Computed values

r²SCAN predicts that tetragonal V5WRu4 (P4/mmm) has a second-order elastic constant C33 of 412.7 GPa, a second-order elastic constant C44 of 107.3 GPa, a Hill-averaged Poisson ratio of 0.324, a speed of sound (longitudinal, polycrystalline) of 6.316 km s⁻¹, a polycrystalline shear wave velocity of 3.225 km s⁻¹ and a Debye temperature from elastic constants of 451.2 K.
HSE06 predicts that trigonal Ru4RhNi (P3m1) has a calculated energy gap of 0.0 eV.
SCAN gives Sc2In3YP6 (P3m1) an electronic density of states near the Fermi level (within about 0.4 eV) of 0.174 states/eV per atom.
PBEsol gives trigonal Nb2Co (P-3m1) (-3% (0001) biaxial strain) a total magnetic moment per atom of 0.3 Bohr magnetons per atom.
PBEsol predicts that AuGaClBr3 (P1) has a polycrystalline shear wave velocity of 0.665 km s⁻¹ and a Debye temperature from elastic constants of 67.84 K.
PBEsol gives MoPt3 (I4/mmm) a mean atomic volume of 15 Å³ per atom.
PBEsol gives rhombohedral Co2CuAl4 (R-3m) an E_form of -0.4 eV per atom.
HSE06 predicts that WRh3 (Pm-3m) has an E_form of -0.3 eV per atom.
HSE06 gives orthorhombic Zn3N2 (Fmmm) (-3.6% axial strain along [001] at fixed cross-section) (remark: doubtful) a calculated energy gap of 0.4 eV. Experiment gives Zn3N2 (Ia-3) an optical gap of 1.25 eV (film, optical transmission).
r2SCAN+D3(BJ) gives monoclinic SbAlCl6 (C2/m) (+1% (010) biaxial strain) a total energy per atom referenced to zero strain of -0.016 meV atom⁻¹ and an avg. in-plane stress (+ = tension) of 0.110 GPa.
MACE-MPA-0 (machine-learned potential) gives Fe2Ru5Si (Pbam) (remark: not the ground state) a polycrystalline shear modulus in the Voigt-Reuss-Hill approximation of 112.6 GPa, an E_Hill of 295.4 GPa, a Hill-averaged Poisson ratio of 0.312, a speed of sound (longitudinal, polycrystalline) of 6.359 km s⁻¹, a polycrystalline shear wave velocity of 3.323 km s⁻¹ and a Debye temperature from elastic constants of 469.1 K.
r2SCAN+D4 predicts that orthorhombic Ga4AlB3As8 (Pmm2) (remark: doubtful: it includes the strain energy of another functional's geometry) has an E_form of -0.2 eV per atom.
HSE06 predicts that hexagonal Co6HfGe4 (P-6m2) has an E_form of 0.0 eV per atom.
DD-PBE0 predicts that monoclinic YLuC3N6 (Cm) (constrained to the YScC3N6 lattice) has a calculated lowest direct bandgap of 4.296 eV and a median energy of optical transitions of 8.913 eV.
HSE06+D3(BJ) predicts that C6N6O3 (P21/c) (at 4 GPa) has a calculated lowest direct bandgap of 4.977 eV.
r²SCAN gives LaReIn5 (P4/mmm) an electronic density of states near the Fermi level (within about 0.2 eV) of 0.486 states/eV per atom.